r2SCAN gives orthorhombic MnNiGe (Pnma) a calculated electronic band gap of 0.00 eV.
r2SCAN gives CeFe2H6 (Cmmm) a calculated electronic band gap of 0.00 eV.
r2SCAN gives Mo2GaC MAX phase a calculated electronic band gap of 0.00 eV. Experimentally, it has a band gap of 0 eV (a metal, no gap).
HSE06 gives ordered Mg0.25Zn0.75S (P-43m) a calculated electronic band gap of 3.62 eV. Measurements on Mg0.25Zn0.75S (alloy, P63mc) find a band gap of 3.95 eV (film, 300 K, optical transmission).
HSE06 gives ilmenite FeTiO3 (R-3) a calculated electronic band gap of 2.31 eV.
DD-RSH-CAM with spin-orbit coupling predicts that barium aluminate (P6322) has a calculated electronic band gap of 7.81 eV. As measured, BaAl2O4 (P63) has an optical gap of 6.5 eV (roughly, at 10 K, by ultraviolet excitation spectroscopy, on a powder).
HSE06 gives CaSeO4 (Pnma) a calculated electronic band gap of 5.99 eV.
HSE06 predicts that Cs3PSe4 (Pnma) has a calculated electronic band gap of 2.95 eV.
HSE06 predicts that potassium tetrachloroplumbate(II) (Pbam) has a calculated electronic band gap of 4.30 eV.
HSE06 gives Y(NO3)3 (R3) a calculated electronic band gap of 5.85 eV.
HSE06 gives NaPtAlO4 (Imma) a calculated electronic band gap of 3.70 eV.
GW (G0W0@r²SCAN) gives InSiS3 (P-31m) (start: r²SCAN) a calculated electronic band gap of 2.58 eV.